Simulation summary

1. MgGeN2 (R-3m, no. 166), ε_[0001] = +0.8%, uniaxial: DFT-PBEsol volume 10 Å³ per atom
2. Na7LiSe4 (P-43m): PET-OMAD-S (machine-learned potential) volume 25 Å³ per atom
3. B2 MgAu (Pm-3m, no. 221): DFT-PBEsol volume 17 Å³ per atom; vs expt.: volume 17.31 Å³/atom (diffraction)
4. GaBP2 (P3m1), at 6 GPa: DFT (LDA) volume 15 Å³ per atom
5. zinc-blende CdSe (F-43m, no. 216): MACE-MPA-0 (machine-learned potential) volume 30 Å³ per atom; vs expt.: CdSe (P63mc): volume 28.05 Å³/atom (diffraction)
6. Ge, under an applied pressure of 2 GPa: PET-MAD-S 1.6 (machine-learned potential) volume 22 Å³ per atom; vs expt.: Ge (Fd-3m) at ambient pressure: volume 22.63 Å³/atom (diffraction)
7. Ca4SO3 (Pm-3m, no. 221): PET-MAD-S 1.6 (machine-learned potential) volume 17 Å³ per atom
8. ordered Mg0.25Zn0.75Te (I-42m, no. 121): PET-MAD-S 1.6 (machine-learned potential) volume 30 Å³ per atom